crystal & space group & case & method & remark & volume [Å³ per atom] & experiment \\
\hline
tetragonal Br2Cs2K2O & I4/mmm, No. 139 & - & MS-B86bl & - & 40.2 & - \\
YIrCoO6 & P312 & - & PBEsol & not the ground state & 11.5 & - \\
barium monoferrite (BaFe2S4) & - & - & SevenNet-l3i5 (machine-learned potential) & - & 20.6 & - \\
monoclinic Au4Cr & C2/m, No. 12 & - & r2SCAN & - & 17.1 & - \\
rhombohedral Ga2In3P2Sb3 & R3m, No. 160 & under uniaxial strain of +1% in the [0001] direction & r2SCAN & - & 29.1 & - \\
KGaPH & P3m1 & - & r2SCAN & - & 19.9 & - \\
K2HgSnSe4 & I-42m & +1.5% biaxial strain in the (001) plane & PBEsol & - & 28.6 & unstrained K2HgSnSe4 (I-42m): volume = 28.27 Å³/atom (diffraction) \\
monoclinic Br4GaHgSnTl & Cm, No. 8 & - & PBEsol & - & 30.2 & - \\
MgBiO3 & R-3 & -2% biaxial strain in the (10-10) plane & r2SCAN & - & 13.1 & - \\
monoclinic CaPb2S2SeSrTe & Pm, No. 6 & - & PBEsol & - & 28.1 & - \\
tetragonal BaCa2Zn & P4/mmm, No. 123 & - & LDA & - & 31.3 & - \\
L12 Pt3Ti & - & - & HSE06 & - & 14.9 & volume = 14.80 Å³/atom (diffraction) \\